Simulation summary

[DFT-HSE06] YSc2N3 (Immm, no. 71), (010) face, film thickness 4.7 Å: ionization potential = 3.68 eV
[DFT-PBE] HfSn2S4Se2 (P3m1, no. 156), neutral V_Se defect (next to 3 Sn), periodic cell with 36 atoms: theoretical widest gap near the Fermi level = 0.302 eV, theoretical gap between filled and empty levels = 0.302 eV
[PBE+D3(BJ)] 12R-PbI2, nanosheet, 2-layer stack: cleavage energy = 0.21 J/m²
[PBE+D3(BJ)] PtAsBr (P3m1, no. 156), nanosheet, 3-layer stack (remark: doubtful): ionization potential = 4.19 eV
[DFT-PBE] pyrite-type MgTe2, (111) face, film thickness 4.1 Å: mean distance to the nearest neighbour = 2.741 Å, distance between the film's outermost nuclei = 2.143 Å, shortest distance between two atoms = 2.703 Å
[PET-OMat-S (machine-learned potential)] InGaAlP3 (P3m1, no. 156): volume = 22.6 Å³ per atom
[DFT-PBE] Ti2RuAl (P4/mmm, no. 123), (110) face, film thickness 8.8 Å (remark: doubtful: it includes the strain energy of another functional's geometry): surface energy = 1.81 J/m²
[DFT-PBE] GdYIn2O6 (Cm): net magnetic moment = 0.70 μB per atom
[RPBE] fcc Ti: theoretical band gap = 0.00 eV [experimental value: Ti (hexagonal): band gap = 0 eV (a metal, no gap)]
[r²SCAN+rVV10] MoRu (P-6m2, no. 187), W_Mo defect, on 1 of 18 sublattice sites: substitution energy = 0.07 eV
[DFT-PBEsol] Cs2PtCl3F3 (Fmm2, no. 42): mean electronic relative permittivity = 2.789, long-wavelength refractive index (mean over directions) = 1.670
[DFT-r2SCAN] Cd2Zn5O7 (R3m), neutral Zn vacancy (site 3 of 5), 42-atom cell, from the pure elements (remark: doubtful: it includes the strain energy of another functional's geometry): formation energy = 5.90 eV
[DFT-r2SCAN] Sc (Fm-3m), Hf substituting for Sc, 1 in 27: density of states within about 0.4 eV of the Fermi level = 1.722 states/eV per atom
[DFT-PBE] TiTaGe2Si2 (C2, no. 5), (100) face, film thickness 6.5 Å: surface energy = 1.68 J/m²
[DFT (LDA)] 2H-ZnS, (10-10) face, film thickness 13.1 Å (remark: doubtful: it includes the strain energy of another functional's geometry): surface energy = 0.57 J/m²
[DFT (LDA)] quaternary Heusler RuFeCoSi: formation energy = -0.33 eV per atom
[SCAN] CaCl2 (Fm-3m, no. 225), (111) face, film thickness 3.8 Å: electron affinity = 2.06 eV
[AM05] TaV2N3 (P-6m2, no. 187), O_N defect (next to 6 V), x_O = 16.7%: density of states within about 0.4 eV of the Fermi level = 0.274 states/eV per atom
[DFT-r2SCAN] AgAlO2 (Pna21), (010) surface, 6.9 Å film: mean distance to the nearest neighbour = 1.854 Å, distance between the film's outermost nuclei = 5.882 Å, shortest distance between two atoms = 1.690 Å
[DFT-PBEsol] Ge2BiSb3Te2Se6 (Cm, no. 8): formation energy = -0.15 eV per atom
[LAK] cubic BAs, (110) face, film thickness 10.1 Å: electron affinity = 4.59 eV
[DFT-PBEsol] hexagonal close-packed Pd, (10-10) face, film thickness 11.8 Å: density of states within about 0.4 eV of the Fermi level = 1.740 states/eV per atom
[DFT-PBE] 3R-CaSi2 (R-3m), (10-11) surface, 12.9 Å film (remark: doubtful: it includes the strain energy of another functional's geometry): surface energy = 0.93 J/m²
[DFT-PBE] PdNiGeSi, (010) slab, with a thickness of about 12 Å, orientation given in the ordered crystal's own axes: work function = 4.69 eV
[DFT-PBEsol] rock-salt LiCl (Fm-3m, no. 225), (110) face, film thickness 12.6 Å: theoretical band gap = 5.17 eV [experimental value: bulk LiCl (Fm-3m): band gap = 9.5 eV (approximate, exciton absorption not clearly separated, optical absorption)]
[DFT (LDA)] PbSnSTe (R3m, no. 160), (11-20) face, film thickness 4.3 Å: ionization potential = 4.90 eV
[HSEsol] K2NaGaAs2 (C2/c, no. 15), Pb_Ga defect, on 1 of 4 sublattice sites (remark: doubtful): theoretical widest gap near the Fermi level = 0.395 eV, net spin moment of the cell = 0.994 μB
[DFT-PBEsol] Cu4InAu3Sn4 (P4mm, no. 99), Pd_Au defect (site 3 of 3), on 1 of 6 sublattice sites (remark: doubtful: it includes the strain energy of another functional's geometry): substitution energy = -0.19 eV
[HSE06@PBE] GaPO4 (I-4, no. 82), (100) face, film thickness 7.5 Å: theoretical smallest direct gap = 4.864 eV [experimental value: bulk GaPO4 (P3121): band gap = 7.1 eV]
[DFT-PBEsol] GeSi3 (Pmma, no. 51), Ga_Si defect (site 3 of 3), on 1 of 24 sublattice sites: theoretical gap between filled and empty levels = 0.000 eV
[HSE06@PBE] W4SeS7, neutral V_S defect (site 1 of 3) in a sheet, periodic cell with 36 atoms: theoretical widest gap near the Fermi level = 1.954 eV, theoretical gap between filled and empty levels = 1.954 eV
[PBE+D3(BJ)] HfSnS2Se2 (P2/m, no. 10): mean spacing of the layers = 5.906 Å